Calculated properties

With DFT (PBEsol), we obtain for GaAl2N3 (space group I-4m2) (pressure: 3 GPa) a calculated band gap of 3.15 eV. When GaAl2N3 (alloy, P63mc) is measured, the band gap is 4.87 eV (film, optical transmittance and reflectance).